Computed values

crystal, symmetry, functional, result, lab value
tetragonal BaCu2O2, I4_1/amd, DFT-r2SCAN, a-axis lattice constant 5.726 Å; c-axis lattice parameter 10.06 Å, "a = 5.722, c = 10.064 Å (diffraction)"
rhombohedral TaNb6Co6, R-3m, DFT-PBEsol, a-axis lattice constant 4.921 Å; c-axis lattice parameter 25.76 Å; ρ 10.07 g/cm3; average nearest-neighbor distance 2.516 Å; minimum interatomic distance 2.401 Å, -